- C₄H₁₁NO₂S (Pmn2₁, no. 31): HSE06+D3 lattice parameter a 7.740 Å, b lattice parameter 6.557 Å, cell parameter along the c axis 6.371 Å, theoretical density 1.409 g/cm³, average nearest-neighbour interatomic distance 1.155 Å; vs measured: a = 7.733, b = 6.629, c = 6.587 Å (100 K, diffraction, on the paper's own axes)
- ReTe₂Cl₁₂ (P1̄, no. 2), uniaxial strain ε = -1.2% along [001]: LDA largest atomic spin magnetic moment 1.931 Bohr magnetons
- WCr₄Mo₂ (R3̄m, no. 166): MACE-MPA-0 (machine-learned potential) mean atomic volume 13.6 Å³ per atom
- LaCoAl₆ (P4/mmm, no. 123): r²SCAN+rVV10 mean atomic volume 18.4 Å³ per atom
- Ga₅Sb₂AsS₃ (Pmm2, no. 25): HISS calculated VBM–CBM gap 1.19 eV
- Co₂Cu₇ (P3̄1m, no. 162): EAM (force field) bulk modulus B 132 GPa
- CoPtNi (P3m1, no. 156), -1.5% (112̄0) biaxial strain: PBEsol density of electronic states g(E) within roughly 0.2 eV on either side of the Fermi level 1.155 states/eV per atom, mean Fermi velocity ⟨v_F⟩ 3.273 10⁵ m/s, DOS spin polarization near E_F -69.89 %, largest atomic spin magnetic moment 1.799 Bohr magnetons, E_strained − E_unstrained 8.298 meV/atom, ⟨σ_∥⟩ (tension positive) -7.267 GPa
- Nb₅W₂ (R3̄m, no. 166): PET-OMat-S (machine-learned potential) mean atomic volume 17.6 Å³ per atom
- nitrogen (N) (C222₁, no. 20), under 1.5 GPa pressure: rev-vdW-DF2 median optical excitation energy 10.53 eV
- Fe₆Co₂PtNi (P4mm, no. 99): PBEsol+SOC magnetization M 2.05 μB/atom
- Cs2SrSnGeSe4 (Cm): HSE06 calculated VBM–CBM gap 1.38 eV
- Sc2Ti2Ni7Pd5 (I-42m), +3% biaxial strain in the (001) plane: r2SCAN mean atomic volume 13.7 Å³ per atom
- Rb₂Al₂PbSn (P4mm, no. 99): PBEsol (remark: doubtful) reflectance at 589 nm 55.05 %, imaginary part of the refractive index at 589 nm 3.268
- MgCd2Zn2O5 (Cc): PBEsol CBM effective mass 0.11 mₑ
- Mo₂IrO₆ (P3̄m1, no. 164), under 7.5 GPa pressure: PBEsol (remark: not the ground state) magnetization M 0.41 μB/atom
- C₈H₅NiS₅ (P2₁, no. 4), under 1.5 GPa pressure: PBEsol largest atomic spin magnetic moment 0.359 Bohr magnetons
- HfZr₄CN₄ (R3m, no. 160), under uniaxial strain of +1.5% in the [11̄00] direction, other dimensions fixed: r2SCAN average nearest-neighbour interatomic distance 2.282 Å, distance from zirconium to the closest atom in its first coordination shell 2.283 Å, maximum distance from Zr to its first-shell neighbors 2.406 Å
- NaCdI₃ (R3̄, no. 148): MACE-MPA-0 (machine-learned potential) mean atomic volume 37.9 Å³ per atom
- cesium uranyl chloride (Cs₂UO₂Cl₄) (C2/m, no. 12): r2SCAN (remark: doubtful: two programs disagree under PBEsol) distance from uranium to the closest atom in its first coordination shell 1.781 Å, maximum distance from U to its first-shell neighbors 1.781 Å
- C12H4I4Se2S4 (P-1), at 6 GPa: HSE06 calculated direct band gap 0.223 eV
- ordered Ta₀.₅Nb₀.₅W₃ (P4/mmm, no. 123), +1% (001) biaxial strain: PET-MAD-S 1.6 (machine-learned potential) mean atomic volume 16.6 Å³ per atom
- Zr₃Ni₄Ge₂Si₂ (Immm, no. 71), +2% (010) biaxial strain: r2SCAN lattice parameter a 3.950 Å, b lattice parameter 6.344 Å, cell parameter along the c axis 13.09 Å, theoretical density 7.189 g/cm³, average nearest-neighbour interatomic distance 2.486 Å, distance from silicon to the closest atom in its first coordination shell 2.357 Å
- ordered WSi₁.₅Ge₀.₅ (Amm2, no. 38): PET-OMAD-S (machine-learned potential) ΔH_f -0.10 eV per atom
- Ag₃Al₅ (Pmmm, no. 47), at the lattice parameters of Ag₃Sn₅: r²SCAN+SOC density of electronic states g(E) within roughly 0.2 eV on either side of the Fermi level 0.414 states/eV per atom